- zirconium tin carbide MAX phase in P6$_{3}$/mmc: BEEF-vdW C33 233 GPa, C44 91.2 GPa, C66 80.8 GPa
- orthorhombic K$_{2}$CuNbS$_{4}$ in Fddd: HSE lattice constant a 5.580 Å, b 13.349 Å, unit cell dimension c 23.421 Å [experiment: a = 5.585, b = 13.132, c = 23.126 Å (diffraction, on the paper's own axes)]